Relaxed structures from a DFT study of interstitial Ta in MgAl2O4 (Fd-3m)

They can include metastable forms and reference structures, such as a clean host or a free molecule. Learned potentials proposed many of the starting structures, and made any amorphous part.

A periodic cell (Al24Mg12O48Ta, net moment 1 μB), relaxed in DD-RSH-CAM with forces of up to 0.24 eV/Å left:
85
Lattice="-8.0847 -4.0424 4.0424 -4.0424 4.0424 8.0847 -4.0424 8.0847 -4.0424" pbc="T T T"
Al -3.977 6.115 -2
O -5.927 6.235 -1.992
O -4.192 6.188 -0.167
O -5.96 7.999 -0.184
O -10.014 3.968 -0.149
Al -8.067 4.062 -0.069
Al -6.049 6.054 -0.113
Al -2.042 2.069 -0.015
O -6.176 4.144 -0.028
O -7.968 5.988 0.004
O -3.945 1.893 0.109
Mg -7.04 9.144 0.941
Mg -7.123 1.043 0.968
Mg -11.117 5.093 0.963
O -6.107 5.922 1.697
O -7.959 4.205 1.781
O -3.924 0.111 1.869
O -2.138 1.904 1.857
Al -6.068 4.067 1.901
Al -8.02 6.13 1.878
Al -2.005 0.024 1.995
Al -10.09 0.074 2.041
O -10.172 2.01 1.958
Al -4.063 2.034 1.969
O -10.018 6.354 1.96
O -8.191 -0.088 2.145
O -5.973 2.163 2.064
O -4.157 3.93 2.079
O -12.217 3.979 2.118
O -8.205 8.096 2.051
Mg -5.09 -0.977 2.99
Mg -9.064 3.162 3.075
Mg -5.323 6.951 3.129
O -7.469 6.406 3.623
Al -10.419 6.452 3.741
O -10.05 8.231 3.763
O -8.205 -1.865 3.929
O -9.997 -0.086 3.938
Al -6.105 2.071 3.93
O -4.165 2.144 3.856
O -5.947 3.932 3.866
Al -8.103 0.038 4.025
Al -4.068 4.04 3.976
O -6.181 0.209 4.092
Al -12.165 4.006 4.079
O -12.087 5.982 4.141
Al -7.997 8.132 4.067
O -8.002 1.914 4.151
O -6.083 8.334 4.231
O -7.887 10 4.212
O -10.34 3.879 4.387
Ta -8.541 5.353 4.747
Mg -11.163 1.052 4.998
Mg -11.148 9.153 5.071
Mg -6.285 4.336 5.75
O -7.97 0.156 5.934
Al -6.011 0.165 5.933
O -6.198 2.095 5.878
O -4.115 4.143 5.949
O -12.251 4.1 5.998
O -7.916 8.309 5.99
Al -8.175 2.005 6.065
Al -12.177 6.013 6.122
O -12.248 7.955 6.133
Al -14.165 8.06 6.071
Al -10.428 3.885 6.22
O -8.239 3.86 6.246
O -14.074 6.208 6.183
O -5.937 6.201 6.2
O -10.071 2.043 6.269
O -10.361 5.702 6.256
Mg -9.073 7.019 6.939
Mg -9.18 -0.962 7.022
Mg -4.97 2.874 7.201
O -8.25 2.113 7.994
O -12.28 6.232 7.985
Al -10.151 1.969 8.137
O -10.069 3.827 8.065
Al -8.16 4.028 8.106
O -6.187 4.158 8.06
Al -14.106 6.118 8.144
O -10.282 0.078 8.233
O -12.061 1.886 8.213
O -10.271 1.858 10.021
Al -12.146 2.063 10.112

A periodic cell (Al24Mg12O48Ta, charge -1), relaxed in DD-RSH-CAM with forces of up to 0.11 eV/Å left:
85
Lattice="-8.0847 -4.0424 4.0424 -4.0424 4.0424 8.0847 -4.0424 8.0847 -4.0424" pbc="T T T"
Al -4.101 6.113 -1.966
O -5.986 6.232 -1.844
O -4.182 6.211 -0.058
O -9.924 3.843 -0.032
Al -8.062 3.986 0.038
Al -6.077 6.025 0.031
Al -2.061 2.077 0.06
O -6.189 4.127 0.11
O -7.961 5.911 0.141
O -5.955 8.002 0.082
O -3.918 1.869 0.176
Mg -7.103 0.801 1.015
Mg -7.208 9.295 0.959
Mg -11.064 5.008 1.084
O -7.983 4.125 1.916
O -6.215 5.934 1.896
O -3.895 0.095 1.96
O -2.138 1.89 1.978
O -10.325 1.99 2.007
Al -4.105 1.981 2.009
O -4.263 3.787 2.041
Al -6.101 3.951 2
Al -8.069 6.021 2.047
Al -10.087 8.078 2.027
Al -2.034 0.04 2.066
O -6.004 2.006 2.1
O -9.944 6.192 2.142
O -8.076 7.986 2.15
O -12.278 3.966 2.199
Mg -5.719 7.781 2.248
O -8.466 0.207 2.293
Al -10.267 0.153 2.37
Mg -4.995 -1.03 3.078
Mg -9.032 2.978 3.081
O -6.077 3.801 3.836
O -4.234 2.175 3.885
O -8.188 6.2 3.946
O -9.963 7.988 3.939
O -8.185 -1.92 4.004
Al -6.101 1.975 3.993
Al -4.157 4.101 3.986
Al -8.134 0.037 4.097
Al -12.059 4.064 4.064
O -10.16 4.172 4.139
Al -10.057 6.069 4.057
Al -8.102 8.099 4.124
O -10.057 -0.054 4.201
O -6.165 0.079 4.165
O -7.932 1.892 4.224
O -11.95 5.962 4.156
O -6.233 8.252 4.18
O -7.992 9.993 4.232
Mg -6.9 5.11 5.036
Mg -11.111 9.083 5.101
Mg -11.234 1.153 5.359
O -11.936 4.176 5.931
O -10.134 5.942 5.949
O -7.913 0.098 5.991
O -6.107 1.865 5.961
Al -9.96 4.047 6.048
O -8.065 8.294 6.04
Al -7.991 2.045 6.084
O -9.789 2.205 6.116
Al -12.001 6.011 6.118
Al -14.003 7.915 6.059
O -3.681 3.849 6.204
O -8.03 3.956 6.169
O -13.936 5.981 6.21
O -12.155 7.852 6.198
O -6.254 6.434 6.328
Mg -9.074 -1 7.083
Mg -5.073 2.98 7.146
Mg -9.048 7.03 7.139
O -11.811 1.753 7.272
O -9.826 3.991 7.908
O -8.132 2.137 7.998
O -12.203 6.132 8.016
Al -10.097 2.082 8.075
Al -8.008 4.047 8.069
O -10.215 0.071 8.234
O -6.135 4.179 8.241
Al -14.127 6.06 8.199
Ta -12.794 2.699 8.552
O -9.949 1.659 10.184
Al -11.756 1.62 10.4

A periodic cell (Al24Mg12O48Ta, charge -2, net moment 1 μB), relaxed in DD-RSH-CAM with forces of up to 0.20 eV/Å left:
85
Lattice="-8.0847 -4.0424 4.0424 -4.0424 4.0424 8.0847 -4.0424 8.0847 -4.0424" pbc="T T T"
Al -4.069 5.976 -2.027
O -6.006 6.104 -1.953
O -4.218 5.932 -0.171
O -6.022 7.913 -0.204
O -10.002 3.913 -0.075
Al -1.931 2.021 -0.005
Al -8.104 3.996 0.012
Al -6.076 5.981 -0.018
O -6.202 4.073 0.136
O -7.968 5.896 0.1
O -3.707 2.378 0.295
Mg -3.314 4.283 0.714
Mg -7.024 9.056 1.026
Mg -7.093 1.095 1.057
Mg -11.106 5.011 1.068
O -3.904 0.116 1.9
O -10.222 1.866 1.881
O -8.005 4.11 1.929
O -6.208 5.909 1.913
O -8.112 -0.183 2.047
Al -2.051 -0.041 1.996
O -2.081 1.865 1.968
Al -8.087 6.037 2.011
Al -4.053 2.016 2.087
O -12.336 3.869 2.072
Al -6.115 3.997 2.093
O -9.958 6.203 2.069
O -8.165 7.956 2.13
O -5.946 2.125 2.201
O -4.28 3.887 2.292
Mg -5.03 -1.077 2.97
Mg -4.944 7.049 3.001
Mg -9.146 2.998 3.158
O -9.811 -0.14 3.809
O -10.504 4.288 3.792
O -8.128 -1.964 3.92
Al -12.315 4.367 3.859
O -8.235 6.151 3.896
O -9.987 7.987 3.88
Al -7.969 -0.071 3.953
O -7.867 1.762 3.989
Al -6.06 1.967 4.048
O -4.165 2.072 3.988
O -6.029 3.853 3.999
Al -10.183 6.101 3.952
O -12.135 6.176 4.042
Al -8.085 8.038 4.037
O -6.067 0.055 4.109
Al -4.133 3.958 4.148
O -6.165 8.151 4.136
O -7.993 9.938 4.167
Mg -6.975 5.166 5.002
Mg -11.189 9.051 4.985
Ta -10.817 2.641 5.392
O -12.386 4.286 5.674
O -7.835 0.019 5.843
O -10.314 6.053 5.825
Al -8.268 1.874 5.881
O -6.216 1.886 5.923
O -7.964 8.109 5.943
Al -6.02 -0.003 6.009
Al -12.212 6.096 5.991
O -3.976 4.096 6.065
O -10.034 0.981 6.16
O -14.104 6.2 6.219
O -5.88 6.181 6.192
O -12.29 7.982 6.189
Al -9.697 4.405 6.409
O -7.942 4.535 6.439
Mg -9.244 -0.756 6.929
Mg -5.122 2.968 7.098
Mg -9.123 6.911 7.109
Al -10.29 1.854 7.91
O -8.288 2.16 7.885
O -12.275 6.149 7.934
Al -8.001 4.019 8.141
O -9.636 4.762 8.12
Al -14.165 6.035 8.088
O -6.163 4.163 8.24
O -10.33 0.008 8.343
O -12.206 1.74 8.302
O -10.247 1.889 9.948
Al -12.121 1.967 10.108
Al -14.078 4.005 10.064
Al -10.166 -0.012 10.156

A periodic cell (Al24Mg12O48Ta, charge -3, net moment 2 μB), relaxed in DD-RSH-CAM with forces of up to 0.12 eV/Å left:
85
Lattice="-8.0847 -4.0424 4.0424 -4.0424 4.0424 8.0847 -4.0424 8.0847 -4.0424" pbc="T T T"
Al -4.018 6.103 -2.063
O -6.071 6.193 -1.955
O -4.126 6.201 -0.179
Al -2 1.939 -0.052
O -9.959 3.955 -0.138
O -5.917 7.98 -0.129
Al -8.049 4.042 0.006
O -6.173 4.237 -0.031
Al -6.011 6.071 -0.025
O -3.835 1.944 0.086
O -7.954 5.96 0.077
Mg -11.111 5.23 0.93
Mg -7.232 9.016 1.003
Mg -7.005 1.031 1.291
O -5.7 2.347 1.665
O -6.041 5.861 1.82
O -2.043 1.943 1.878
O -10.216 1.967 1.93
O -7.889 4.126 1.871
Al -5.931 4.052 1.901
O -8.363 -0.246 2.028
Al -2.011 0.065 2.04
Al -3.953 2.155 1.973
O -3.954 4.066 2.03
Al -10.228 7.86 2.045
O -3.965 0.176 2.052
O -12.237 3.957 2.113
Al -7.959 6.011 2.084
Mg -4.156 -1.874 2.191
O -9.829 5.967 2.284
O -7.559 7.729 2.371
Mg -9.133 3.148 3.027
Mg -5.182 7.124 3.013
O -8.434 -2.687 3.649
Ta -5.573 -0.259 3.655
Al -8.06 0.358 3.748
O -3.923 2.314 3.819
O -5.837 3.94 3.751
O -9.937 -0.206 3.895
Al -3.922 4.13 3.897
O -9.729 7.833 3.915
Al -12.133 4.092 4.026
O -11.984 5.998 4.145
Al -9.954 5.97 4.116
O -8.081 5.973 4.054
Al -7.931 8.007 4.068
O -7.955 10.046 4.149
O -10.268 4.142 4.246
Al -5.79 2.137 4.336
O -6.105 8.276 4.264
O -8.528 1.945 4.41
Mg -11.087 8.937 4.549
O -7.339 -0.879 4.81
Mg -10.901 1.142 4.962
Mg -6.991 4.739 5.136
O -3.863 4.087 5.743
O -6.362 2.743 5.938
O -12.08 4.194 5.954
O -10.266 5.986 5.978
Al -12.147 6.088 6.049
O -7.963 8.22 5.963
O -6.064 6.111 6.105
O -14.01 6.212 6.149
Al -6.111 8.008 6.069
O -12.227 8.129 6.097
Al -8.125 2.216 6.162
Al -10.213 4.085 6.181
O -8.393 4.056 6.316
O -10.063 2.222 6.354
O -7.729 0.536 6.744
Mg -9.032 -0.912 7.036
Mg -9.089 7.056 7.11
Mg -4.954 3.39 7.194
O -12.22 6.228 7.95
O -10.102 4.025 8.063
Al -14.12 6.107 8.102
O -10.129 0.235 8.174
O -12.047 1.952 8.183
Al -10.178 2.134 8.167
Al -8.19 4.164 8.179
O -8.307 2.337 8.301
O -6.356 4.092 8.321
Al -10.128 -0.004 10.056
Al -12.219 1.929 10.056
O -10.233 1.94 10.059

A periodic cell (Al24Mg12O48Ta, charge -1, net moment 2 μB), relaxed in DD-RSH-CAM with forces of up to 0.10 eV/Å left:
85
Lattice="-8.0847 -4.0424 4.0424 -4.0424 4.0424 8.0847 -4.0424 8.0847 -4.0424" pbc="T T T"
Al -4.106 6.129 -1.97
O -5.99 6.245 -1.849
Al -2.202 4.224 -1.679
O -4.178 6.226 -0.065
O -9.9 3.873 -0.034
Al -8.052 4.007 0.034
Al -6.076 6.052 0.027
Al -2.086 2.073 0.055
O -6.183 4.143 0.106
O -7.96 5.928 0.132
O -5.943 8.012 0.061
O -3.959 1.853 0.184
Mg -7.128 0.879 1.001
Mg -7.184 9.275 0.978
Mg -11.05 5.005 1.098
O -7.981 4.14 1.905
O -6.212 5.942 1.887
O -3.905 0.09 1.958
O -2.156 1.894 1.966
O -10.318 2.009 2.009
Al -4.108 1.988 2.022
Al -6.109 3.969 1.993
Al -8.062 6.044 2.043
Al -10.076 8.074 2.019
Al -2.039 0.043 2.065
O -6.001 2.015 2.096
O -4.266 3.805 2.054
O -9.936 6.192 2.143
O -8.113 7.997 2.148
O -12.278 3.978 2.19
O -8.454 0.177 2.268
Mg -5.566 7.716 2.351
Mg -5.005 -1.037 3.062
Mg -9.021 2.994 3.076
O -6.107 3.808 3.82
O -4.226 2.18 3.897
O -8.174 6.208 3.947
O -9.961 7.986 3.942
O -8.191 -1.94 4.019
Al -6.093 1.979 3.988
Al -12.05 4.079 4.043
Al -4.159 4.146 3.962
Al -8.129 0.02 4.087
O -10.138 4.183 4.126
O -11.932 5.976 4.145
Al -10.042 6.069 4.058
Al -8.106 8.117 4.12
O -10.061 -0.053 4.185
O -6.168 0.073 4.15
O -7.929 1.883 4.204
O -6.27 8.295 4.204
O -8.009 10.011 4.245
Mg -6.965 5.063 5.062
Mg -11.09 9.084 5.098
Mg -11.252 1.174 5.362
O -6.117 1.871 5.949
O -11.881 4.189 5.878
O -7.906 0.089 5.976
O -10.12 5.938 5.966
Al -13.977 7.908 6.044
O -8.079 8.32 6.05
Al -7.982 2.031 6.066
O -9.769 2.175 6.091
Al -9.992 4.022 6.056
Al -11.985 6.021 6.106
O -8.082 3.95 6.207
O -13.899 5.981 6.208
O -12.142 7.869 6.191
O -3.626 3.789 6.295
O -6.316 6.447 6.326
Mg -9.059 -1.022 7.059
Mg -9.041 7.046 7.137
Mg -5.091 2.974 7.151
O -11.757 1.798 7.3
Al -10.048 1.967 8.013
O -8.123 2.107 7.981
O -9.908 3.875 7.977
O -12.195 6.161 8.007
Al -8.047 4.024 8.101
O -10.189 0.047 8.22
O -6.16 4.179 8.234
Al -14.136 6.081 8.187
Ta -12.879 2.673 8.695
O -9.972 1.692 10.103
Al -11.763 1.521 10.439

A periodic cell (Al24Mg12O48Ta, charge +4, net moment 1 μB), relaxed in HSE06 with forces of up to 0.13 eV/Å left:
85
Lattice="-8.0847 -4.0424 4.0424 -4.0424 4.0424 8.0847 -4.0424 8.0847 -4.0424" pbc="T T T"
Al -2.099 4.075 -1.981
Al -4.028 6.06 -2.029
Al -5.984 8.119 -1.999
O -6.105 6.193 -1.916
Mg -8.251 6.237 -1.648
O -10.02 3.962 -0.14
O -4.173 6.174 -0.129
O -5.933 7.969 -0.11
Al -2.021 2.064 0.038
Al -6.049 6.028 0.025
Al -8.075 4.02 0.067
O -6.166 4.119 0.124
O -7.961 5.909 0.148
O -3.912 1.948 0.172
Mg -11.106 5.082 0.997
Mg -7.077 9.085 0.987
O -4.017 0.114 1.924
O -10.22 1.906 1.907
O -7.978 4.11 1.935
O -6.219 5.887 1.87
O -2.12 1.925 1.963
Al -6.1 4.039 2.014
Al -8.11 6.04 2
Al -10.055 8.056 2.028
O -8.109 -0.086 2.14
Al -3.942 2.171 2.072
O -12.228 3.912 2.11
O -9.993 6.167 2.121
O -8.16 7.962 2.12
Ta -6.064 0.138 2.16
O -5.9 2.093 2.21
O -4.159 4 2.166
Mg -5.188 6.93 2.925
Mg -9.095 3.007 3.035
O -8.158 6.159 3.912
O -9.919 7.898 3.877
O -8.216 -1.842 3.965
O -10.003 -0.052 3.956
O -4.15 2.198 3.976
Al -12.131 4.04 4.027
O -5.952 3.989 3.961
Al -10.076 6.028 4.019
Al -8.052 8.054 4.015
O -6.223 0.181 4.131
Al -4.054 4.097 4.066
O -7.965 9.963 4.148
Al -8.177 0.052 4.203
O -7.973 1.956 4.236
Al -6.059 2.171 4.211
O -10.24 4.124 4.165
O -12.01 5.935 4.175
O -6.017 8.211 4.17
Mg -10.966 8.992 4.873
Mg -11.128 1.074 5.067
Mg -7.092 5.091 5.084
O -10.216 5.956 5.941
O -7.991 8.192 5.932
O -7.96 0.14 6.038
O -6.161 1.924 6.034
Al -10.095 4.074 6.012
O -3.926 4.225 5.977
Al -12.127 6.131 6.025
Al -8.073 2.049 6.124
O -12.002 4.155 6.125
O -14.037 6.205 6.134
Al -14.174 8.048 6.075
O -12.255 8.152 6.131
O -9.984 2.182 6.224
O -8.213 3.968 6.233
O -5.968 6.229 6.211
Mg -9.091 -1 7.146
Mg -5.011 3.062 7.121
Mg -9.107 7.058 7.091
O -12.268 6.258 7.902
Al -10.114 2.001 8.049
O -8.197 2.181 8.095
Al -8.004 4.113 8.053
Al -14.182 6.131 8.07
O -10.237 0.176 8.231
O -12.02 2.042 8.238
O -10.019 3.972 8.15
O -6.16 4.19 8.233
Mg -11.964 4.461 8.27
O -10.198 2.098 10.017
Al -12.211 2.001 10.168

A periodic cell (Al24Mg12O48Ta, charge +1, atomic moments summing to 1.4 μB), relaxed in r2SCAN with forces of up to 0.12 eV/Å left:
85
Lattice="-8.0847 -4.0424 4.0424 -4.0424 4.0424 8.0847 -4.0424 8.0847 -4.0424" pbc="T T T"
Al -3.997 6.089 -2.014
O -5.914 6.225 -1.994
O -4.172 6.169 -0.166
O -5.943 7.998 -0.175
O -9.998 3.965 -0.134
Al -6.048 6.073 -0.1
Al -2.052 2.065 -0.011
Al -8.077 4.077 -0.047
O -6.191 4.165 0.023
O -7.968 5.997 -0.004
O -3.955 1.893 0.109
Mg -11.116 5.09 0.95
Mg -7.017 9.171 0.917
Mg -7.124 1.028 0.989
O -6.117 5.962 1.727
O -3.925 0.109 1.896
O -2.143 1.908 1.868
Al -6.08 4.09 1.944
O -8 4.237 1.852
Al -8.027 6.17 1.856
O -9.998 6.354 1.932
Al -10.111 0.025 2.012
Al -2.002 0.028 1.992
O -10.199 1.947 1.952
Al -4.072 2.036 1.984
O -8.194 8.132 2.022
O -8.205 -0.099 2.136
O -5.992 2.171 2.062
O -4.165 3.94 2.086
O -12.193 3.981 2.121
Mg -5.1 -0.978 2.987
Mg -9.088 3.076 3.025
Mg -5.244 6.983 3.103
O -7.548 6.446 3.629
Al -10.444 6.451 3.688
O -9.998 8.215 3.777
O -8.222 -1.881 3.929
O -10.023 -0.092 3.931
Al -6.119 2.075 3.927
O -4.183 2.15 3.873
O -5.986 3.957 3.868
Al -8.117 0.026 4.018
Al -4.074 4.045 3.985
Al -7.989 8.195 3.977
O -6.194 0.207 4.075
Al -12.138 4.009 4.063
O -12.092 5.979 4.137
O -8.02 1.918 4.155
O -6.08 8.324 4.186
O -7.878 10.024 4.201
O -10.265 3.892 4.364
Ta -8.578 5.354 4.751
Mg -11.157 1.04 5.013
Mg -11.126 9.139 5.076
Mg -6.329 4.33 5.752
O -7.958 0.128 5.949
Al -6.005 0.184 5.914
O -6.21 2.103 5.888
O -4.122 4.143 5.949
O -7.98 8.208 5.912
O -12.187 4.115 5.99
Al -8.178 1.982 6.077
Al -12.144 6.032 6.114
O -12.224 7.952 6.133
Al -14.161 8.058 6.072
Al -10.37 3.874 6.238
O -10.267 5.743 6.226
O -14.055 6.199 6.186
O -5.976 6.193 6.178
O -10.068 2.024 6.273
O -8.274 3.849 6.264
Mg -9.191 -0.96 7.022
Mg -9.094 7.067 7.064
Mg -4.973 2.89 7.197
O -8.237 2.098 8.004
O -12.246 6.233 7.995
O -10.067 3.829 8.084
Al -8.159 4.018 8.136
O -6.194 4.153 8.065
Al -14.089 6.114 8.13
O -10.277 0.065 8.239
O -12.058 1.891 8.209
Al -10.144 1.956 8.152
O -10.266 1.852 10.036
Al -12.152 2.052 10.11

A periodic cell (Al24Mg12O48Ta, charge +4, net moment 1 μB), relaxed in DD-RSH-CAM with forces of up to 0.16 eV/Å left:
85
Lattice="-8.0847 -4.0424 4.0424 -4.0424 4.0424 8.0847 -4.0424 8.0847 -4.0424" pbc="T T T"
Al -2.1 4.073 -1.987
Al -4.017 6.06 -2.029
Al -5.985 8.112 -2.002
O -6.116 6.197 -1.908
Mg -8.254 6.233 -1.631
O -10.015 3.956 -0.139
O -4.175 6.178 -0.136
O -5.927 7.966 -0.114
Al -2.021 2.062 0.035
Al -6.045 6.025 0.028
Al -8.069 4.015 0.071
O -6.162 4.119 0.135
O -3.905 1.942 0.174
O -7.945 5.893 0.155
Mg -11.104 5.085 0.993
Mg -7.074 9.084 0.99
O -4.027 0.104 1.91
O -10.222 1.902 1.905
O -7.969 4.112 1.934
O -6.213 5.888 1.874
O -2.128 1.915 1.959
Al -6.094 4.043 2.019
Al -8.106 6.041 2.001
Al -10.061 8.059 2.03
O -8.094 -0.101 2.131
Al -3.941 2.173 2.075
O -12.234 3.905 2.108
O -9.988 6.173 2.124
O -8.169 7.96 2.124
Ta -6.059 0.133 2.157
O -5.879 2.089 2.23
O -4.157 3.994 2.172
Mg -5.179 6.927 2.934
Mg -9.096 3.011 3.034
O -9.996 -0.053 3.947
O -8.166 6.168 3.909
O -9.926 7.902 3.875
O -8.223 -1.839 3.96
O -4.145 2.203 3.979
Al -12.133 4.041 4.014
O -5.946 3.984 3.961
Al -10.081 6.032 4.02
Al -8.066 8.057 4.015
O -6.243 0.199 4.127
Al -4.049 4.093 4.071
Al -8.18 0.054 4.206
O -7.979 1.957 4.241
Al -6.059 2.173 4.21
O -10.25 4.131 4.167
O -12.012 5.931 4.179
O -6.008 8.217 4.175
O -7.958 9.959 4.151
Mg -10.976 8.997 4.875
Mg -11.128 1.073 5.065
Mg -7.095 5.094 5.08
O -10.222 5.955 5.935
O -7.984 8.196 5.925
O -7.962 0.143 6.031
O -6.167 1.924 6.025
Al -10.1 4.075 6.007
O -3.916 4.23 5.979
Al -12.129 6.124 6.024
Al -8.078 2.052 6.119
O -11.996 4.162 6.136
O -14.033 6.211 6.137
Al -14.171 8.044 6.077
O -12.261 8.156 6.139
O -9.985 2.19 6.228
O -8.225 3.971 6.239
O -5.962 6.232 6.211
Mg -9.095 -1.002 7.144
Mg -5.012 3.06 7.12
Mg -9.108 7.057 7.091
O -12.276 6.262 7.891
Al -10.113 2.002 8.05
O -8.199 2.183 8.076
Al -8.005 4.109 8.053
Al -14.18 6.13 8.069
O -10.237 0.18 8.238
O -12.016 2.026 8.241
O -10.027 3.961 8.158
O -6.166 4.192 8.236
Mg -11.963 4.473 8.266
O -10.19 2.1 10.008
Al -12.212 2 10.164

A periodic cell (Al24Mg12O48Ta, atomic moments summing to 0.7 μB), relaxed in r2SCAN with forces of up to 0.13 eV/Å left:
85
Lattice="-8.0847 -4.0424 4.0424 -4.0424 4.0424 8.0847 -4.0424 8.0847 -4.0424" pbc="T T T"
Al -4.092 6.118 -1.973
Al -6.068 8.111 -1.984
O -5.981 6.222 -1.856
O -9.988 3.904 -0.119
O -4.163 6.193 -0.06
Al -8.074 4.014 0.017
Al -6.067 6.02 0.023
O -3.936 1.851 0.142
Al -2.068 2.066 0.058
O -6.19 4.128 0.097
O -7.975 5.921 0.125
O -5.955 7.99 0.075
Mg -7.212 9.265 0.929
Mg -7.115 0.864 0.963
Mg -11.067 5.008 1.092
O -3.897 0.07 1.931
O -7.993 4.123 1.912
O -6.186 5.921 1.914
O -2.141 1.885 1.961
O -10.3 2.006 1.992
Al -4.103 1.966 1.977
O -4.236 3.793 2.026
Al -6.089 3.962 2
Al -10.07 8.056 2.008
O -6.011 2.019 2.07
Al -8.068 6.011 2.051
O -9.946 6.175 2.141
O -8.053 7.973 2.15
O -8.407 0.137 2.245
O -12.267 3.971 2.198
Mg -5.763 7.801 2.248
Al -10.254 0.151 2.328
Mg -5.01 -1.051 3.026
Mg -9.036 2.99 3.085
O -4.219 2.132 3.839
O -6.02 3.811 3.87
O -9.964 7.977 3.931
O -8.185 -1.937 4.013
Al -6.086 1.958 3.967
Al -4.093 4.019 3.968
O -8.186 6.185 3.957
Al -8.116 0.023 4.085
O -6.156 0.048 4.131
Al -12.058 4.043 4.073
Al -10.057 6.053 4.069
Al -8.113 8.095 4.128
O -10.044 -0.056 4.168
O -7.921 1.887 4.184
O -10.16 4.155 4.156
O -11.954 5.947 4.174
O -6.247 8.267 4.217
O -7.993 10.016 4.207
Mg -6.926 5.102 5.022
Mg -11.071 9.062 5.1
Mg -11.209 1.131 5.323
O -6.078 1.85 5.922
O -7.901 0.08 5.973
Al -7.959 2.03 6.049
O -3.786 3.894 6.009
O -11.947 4.142 5.966
O -10.142 5.929 5.981
Al -14.032 7.927 6.011
O -8.066 8.289 6.034
O -9.768 2.16 6.092
Al -9.981 4.018 6.068
Al -12.015 6.016 6.113
O -8.038 3.947 6.17
O -13.973 5.986 6.202
O -12.18 7.887 6.178
O -6.219 6.398 6.307
Mg -9.03 -1.054 7.048
Mg -5.08 2.975 7.112
Mg -9.051 7.041 7.133
O -11.701 1.692 7.391
Al -9.966 1.959 8.023
O -8.075 2.093 7.972
O -9.861 3.884 7.963
O -12.235 6.172 8.01
Al -8.004 4.018 8.069
O -10.154 -0.003 8.199
O -6.117 4.17 8.215
Al -14.148 6.09 8.181
Ta -12.828 2.73 8.487
O -10.055 1.747 10.01
Al -11.86 1.655 10.403
